Calculated properties

| Crystal | Space group | Case | measured | Theory | Remark | Result |
|---|---|---|---|---|---|---|
| face-centered cubic platinum | - | - | shear modulus 63.7 GPa (single crystal, 300 K, inelastic X-ray scattering), Young's modulus 173 GPa (fcc, 293 K), C11 347 GPa (fcc), C12 250.7 GPa (fcc, 298 K) | MS2 | - | density of states N(E) averaged over approximately EF ± 0.2 eV 1.700 states/eV per atom; ⟨vF⟩ 4.485 10⁵ m/s; modulus of rigidity (Hill average) 60.34 GPa; aggregate Young's modulus Y (VRH) 169.6 GPa; elastic stiffness constant C11 364.9 GPa; elastic stiffness constant C12 266.0 GPa |
| TaAg3 | Pm-3m | +3% uniaxial strain along [111] | - | PET-OMat-S (machine-learned potential) | - | volume 18.4 Å³/atom |
| CoNi4Si10 | I4/m | at 5 GPa | - | GFN1-xTB (tight binding) | - | volume 14.0 Å³/atom |
| γ-TiCu | P4/nmm | at 2 GPa | TiCu (P4/nmm) at ambient pressure: volume 14.22 Å³/atom (diffraction) | EAM (force field) | - | volume 14.6 Å³/atom |
| ordered Ca0.5Sr0.5HfO3 | P4/mmm | - | - | SevenNet-0 (machine-learned potential) | without LO-TO splitting | highest optical phonon frequency at Γ 798 cm⁻¹ |
| hcp gold | P63/mmc | +0.5% biaxial strain in the (11-20) plane | - | SevenNet-l3i5 (machine-learned potential) | without LO-TO splitting | highest optical phonon frequency at Γ 105 cm⁻¹ |
| Te | Pm-3m | - | Te (P3121): volume 33.99 Å³/atom (diffraction) | PET-MAD-S 1.6 (machine-learned potential) | - | volume 32.4 Å³/atom |
| AuNiSn2 | P-6m2 | - | - | DFT-PBE | - | theoretical Eg 0.00 eV |
| InTlSe2 | I4/mcm | - | band gap 1.21 eV (single crystal, indirect) | PBE+D3 | - | theoretical Eg 0.00 eV |
| MgZr2N3Br | P4/mmm | - | - | DFT-PBEsol | - | elastic stiffness constant C33 260.3 GPa; elastic stiffness constant C44 26.94 GPa; νH 0.298 |
| PtBi2 (platinum dibismuthide) | I4/mmm | +2% biaxial strain in the (001) plane | unstrained PtBi2 (phase not stated): band gap 0 eV (a metal, no gap) | optB88-vdW | - | theoretical Eg 0.00 eV |
| TaWRu3Co3 | P4mm | -1.5% biaxial strain in the (001) plane | - | DFT (r2SCAN) | - | εzz (z normal to the (001) plane) 1.589 % |
| MgHfTiO5 | Amm2 | - | - | DFT-PBE | doubtful: it includes the strain energy of another functional's geometry | E_f -3.13 eV/atom |
| RbMnTe2 | I-4m2 | +3% biaxial strain in the (100) plane | - | DFT-PBE | - | volume 36.6 Å³/atom |
| ordered Na0.5Li0.5BO2 | I-4 | I-4 order with 33% unlike pairs | - | DFT-PBE | - | E − E(I-4 order, 100% unlike pairs) -4.411 meV per atom |
| Y3Sc2Ga3N8 | Cm | - | - | DFT (r2SCAN) | - | E_f -1.35 eV/atom |
| NbMo | R-3m | - | - | DFT (LDA) | - | density of states N(E) averaged over approximately EF ± 0.4 eV 0.657 states/eV per atom; energy per atom referenced to the Cmmm atomic arrangement -9.661 meV per atom |
| SbTiNbO6 | P-1 | +1% biaxial strain in the (001) plane | - | PBEsol0 | - | theoretical Eg 4.02 eV |
| YAl2N3 | Cmcm | - | - | DFT-PBE | - | theoretical Eg 1.80 eV |
| cubic cesium lead fluoride | - | +0.5% uniaxial strain along [001] | unstrained CsPbF3 (Pm-3m): volume 21.77 Å³/atom (diffraction) | DFT-PBEsol | - | volume 22.2 Å³/atom |
| NbPt3Se8 | P2/m | - | - | DFT (LDA) | doubtful: it includes the strain energy of another functional's geometry | E_f -0.43 eV/atom |
| cubic BaZrO3 | Pm-3m | at 5 GPa | - | BLYP | - | bulk modulus 163 GPa |
| ordered AlTe0.25Se0.5S0.25 | P3m1 | - | - | PET-OMat-S+D3(BJ) (machine-learned potential) | - | elastic stiffness constant C44 8.23 GPa |
| ordered In0.5Ga0.5N | P3m1 | on the lattice of InAlN2 | In0.5Ga0.5N (alloy, wurtzite, P63mc): band gap 1.75 eV (film, 295 K, optical absorption) | GW (G0W0 from PBE) | - | theoretical Eg (direct) 0.742 eV |
| Ti2O3 (titanium(III) oxide) | P-31c | - | - | DFT-PBE | - | net spin moment 0.06 μ_B/atom |
| PbGe4S5 | I4/mmm | - | - | DFT-PBE | - | volume 22.2 Å³/atom |
| MgCdZn2Te4 | P-4m2 | - | - | MACE-MPA-0 (machine-learned potential) | - | minimum optical phonon frequency ω_min at the Γ point (imaginary modes negative) 35.13 cm⁻¹ |
| B1 lithium chloride | - | - | Poisson's ratio 0.248 (NaCl structure, polycrystal, 298 K, Voigt-Reuss-Hill average of single-crystal constants, from single-crystal elastic constants), longitudinal speed of sound 5.256 km/s (rock salt, 295 K, Hill average of measured single-crystal constants, ultrasonic pulse), transverse speed of sound 3.06 km/s (at 298 K), Debye temperature 422 K (calorimetric, low-temperature limit) | PBE+D3(BJ) | - | νH 0.224; aggregate compressional wave velocity VP 5.836 km s⁻¹; transverse elastic wave velocity in the polycrystal 3.479 km s⁻¹; ΘD (elastic) 455.6 K |
| half-Heusler TiNiGe | - | - | - | DFT-PBEsol | - | bulk modulus 160 GPa |
| MoSeTe | P-6m2 | -1.5% biaxial strain in the (0001) plane | - | r2SCAN+D3(BJ) | - | εzz (z normal to the (0001) plane) 0.703 % |
| Ag5NiSn2 | Pm | +2.4% biaxial strain in the (100) plane | - | DFT-PBEsol | - | length of lattice vector a 5.681 angstrom; unit cell dimension b 4.753 angstrom; unit-cell parameter c 10.39 angstrom; theoretical density 9.896 g/cm3; ⟨dNN⟩ 2.782 angstrom; shortest Ni nearest-neighbour distance 2.676 angstrom |
| wurtzite gallium phosphide | - | +2% biaxial strain in the (10-10) plane, other dimensions held | GaP (P63mc): band gap 2.19 eV (nanostructure, film, 10 K, photoluminescence excitation) | GW (G0W0 from PBEsol) | - | theoretical Eg 1.89 eV |